Calculated properties

Q: What does HISS give for VZr4S6Se4 [P3m1]?
A: The calculated band gap is 0.00 eV.

Q: What does r2SCAN give for MoTaNb2W4 [C2/m]?
A: The formation energy is -0.08 eV per atom.

Task: estimate the rMS-RPBEl result for Mg2Ag3PdAl4 [P1] (under uniaxial strain of +0.8% in the [100] direction).
Answer: density of states within about 0.2 eV of the Fermi level 0.278 states/eV per atom

Task: estimate the TM result for Fe3CoPt2 [P2/m] (biaxial ε_∥ = -1.2%, (010) plane).
Answer: density of states within about 0.2 eV of the Fermi level 0.502 states/eV per atom, spin polarisation near the Fermi level -38.36 % and largest spin moment on one atom 2.871 μB

Task: estimate the B3LYP result for α-Mg2C3.
Answer: calculated band gap 2.98 eV

Task: estimate the r2SCANh result for Y2S2Te [P-3m1].
Answer: volume 26.5 Å³ per atom

Task: estimate the AK13 result for TeOI2 [Pmmn].
Answer: mean electron effective mass 0.83 electron masses

Task: estimate the PBEsol result for Li3VSSe3 [R3m] (remark: without LO-TO splitting).
Answer: highest zone-center phonon frequency 502 cm⁻¹

Task: estimate the r2SCAN result for Nb3In [P4/mmm].
Answer: bulk modulus 150 GPa

Q: What does PBEsol give for H4FeNBr3 [P63]?
A: The volume is 16.0 Å³ per atom.

Task: estimate the mBEEF result for Al4CN2Se [I-42m].
Answer: formation energy -0.89 eV per atom

Task: estimate the r2SCAN result for In2Al5P5Sb2 [R3m].
Answer: volume 24.4 Å³ per atom

Q: What does PBEsol give for Ga2B2N3As [R3m]?
A: The volume is 10.6 Å³ per atom.

Q: What does PET-OMat-S (machine-learned potential) give for ZrV2N [P4/nmm]?
A: The formation energy is -0.89 eV per atom.

Task: estimate the PBEsol result for Ce2Cu2AlGa5 [Amm2].
Answer: net magnetic moment 0.08 μB per atom

Q: What does HSE06 give for Sc2BiSbO6 [R3]?
A: The calculated band gap is 4.41 eV.

Q: What does PBEsol give for ordered Ga0.2Al0.8N [I-4] (remark: without LO-TO splitting)?
A: The highest zone-center phonon frequency is 721 cm⁻¹.

Task: estimate the PBEsol result for CoRu [P-3m1] (remark: doubtful).
Answer: largest spin moment on one atom 1.470 μB

Q: What does r2SCAN give for Pb2Cd2S3Te [Amm2]?
A: The volume is 30.7 Å³ per atom.

Q: What does r2SCAN+D3(BJ) give for Mg2In2Se3Te2 [P-3m1]?
A: The density is 5.049 g/cm³, the mean distance to the nearest neighbour is 2.652 Å, the lattice constant a is 4.152 Å, the lattice constant c is 16.97 Å and the mean distance from the Se site to its first shell of neighbours is 2.741 Å.

Q: What does HSE06 give for Ti2Mo8AlNi [P-1]?
A: The formation energy is 0.01 eV per atom.

Task: estimate the HSE06+D3 result for La2PbI2 [R-3m] (+0.5% biaxial strain in the (001) plane).
Answer: volume 41.1 Å³ per atom

Q: What does PET-OMat-S (machine-learned potential) give for In5Ga3N8 [C222]?
A: The formation energy is 0.19 eV per atom.

Task: estimate the HSE12s result for ordered Hf2.5Ti1.5Ta3 [Pm].
Answer: calculated band gap 0.00 eV

Q: What does OFR2 give for ordered AlP0.5As0.5 [Pmn21] (under uniaxial strain of -2.4% in the [010] direction)?
A: The calculated smallest direct gap is 1.609 eV.

Q: What does TM give for InSb [Cmcm] (remark: doubtful: it relaxed to a cell whose proportions differ from the given one's by over 8%)?
A: The volume is 26.3 Å³ per atom.
Experimentally, InSb (F-43m) has a volume of 34.12 Å³/atom (diffraction).

Task: estimate the MACE-MPA-0 (machine-learned potential) result for ordered Ge0.875Si0.125 [P-4m2] (biaxial ε_∥ = -0.8%, (001) plane).
Answer: volume 22.7 Å³ per atom

Task: estimate the HSE06 result for Ag7Ga [Fmmm] (remark: without LO-TO splitting).
Answer: highest zone-center phonon frequency 159 cm⁻¹

Task: estimate the r2SCAN+D3(BJ) result for 2H-TaTe2.
Answer: lattice constant a 3.679 Å, lattice constant c 14.03 Å, density 8.811 g/cm³ and mean distance to the nearest neighbour 2.792 Å
Experimentally, TaTe2 (C2/m) has a density of 9.4 g/cm³.

Q: What does HSE06 give for RbLi2BrCl2 [Immm] (under uniaxial strain of +1.6% in the [010] direction)?
A: The calculated smallest direct gap is 6.064 eV.

Task: estimate the rSCAN result for ordered LaP0.2Sb0.8 [I4/mmm] (biaxial ε_∥ = +3.6%, (001) plane).
Answer: density of states within about 0.2 eV of the Fermi level 0.065 states/eV per atom

Task: estimate the PET-OMat-S (machine-learned potential) result for Ta2CrCu [P4/mmm].
Answer: volume 15.0 Å³ per atom